Calculations on Ga4Al2Sb2PN3 (space group Pm) with r²SCAN yield a DOS within ~0.4 eV of E_F of 0.202 states/eV per atom.
Calculations on a neutral H_i center in trigonal As2Ga2InSb (space group P3m1, No. 156) (calculated in a cell of 24 atoms) with r2SCAN+rVV10 yield a DOS within ~0.4 eV of E_F of 0.113 states/eV per atom.
Calculations on Te substituting for P (next to 1 Al and 3 In) in In2AlP2Sb (space group P3m1) (1 in 8) with PBE+D4 yield a DOS within ~0.4 eV of E_F of 0.180 states/eV per atom.
Calculations on trigonal Al2C4Mo3Ti3 (space group P3m1, No. 156) with RPBE yield a DOS within ~0.4 eV of E_F of 0.441 states/eV per atom.
Calculations on Ru5Pt3 (space group P-6m2) with LDA yield a DOS within ~0.4 eV of E_F of 1.056 states/eV per atom.
Calculations on MoN (space group P63/mmc) with PBE yield a DOS within ~0.4 eV of E_F of 0.447 states/eV per atom.
Calculations on TiPdSi2 (space group P21/m) with PBEsol yield a DOS within ~0.4 eV of E_F of 0.413 states/eV per atom.
Calculations on cubic Cd3Pd (space group Pm-3m, No. 221) with RPBE yield a DOS within ~0.4 eV of E_F of 0.309 states/eV per atom.
With PBEsol, we obtain for a Zn_Al center in tetragonal Al2CuRh (space group P4/mmm, No. 123) (on 1 of 16 sublattice sites) a DOS within ~0.4 eV of E_F of 0.317 states/eV per atom.
With PBEsol, we obtain for a Bi_Si center in B20 NiSi (space group P213, No. 198) (x_Bi = 12.5%) a DOS within ~0.4 eV of E_F of 0.414 states/eV per atom.
Calculations on Al substituting for Si in CoSi2 (space group I4/mmm) (under -0.8% of biaxial strain in the (001) plane, 1 in 16) with PBE yield a DOS within ~0.4 eV of E_F of 0.395 states/eV per atom.
Calculations on L10 NiPt (space group P4/mmm) with LAK yield a DOS within ~0.4 eV of E_F of 0.853 states/eV per atom, a spin polarisation of the electronic states near the Fermi level of -65.59 % and a maximum spin magnetic moment on a single atom of 1.078 μB. In the lab, Ni0.5Pt0.5 (alloy, Fm-3m) shows an ordered moment of 0.28 μB (for Ni, magnetic diffuse neutron scattering).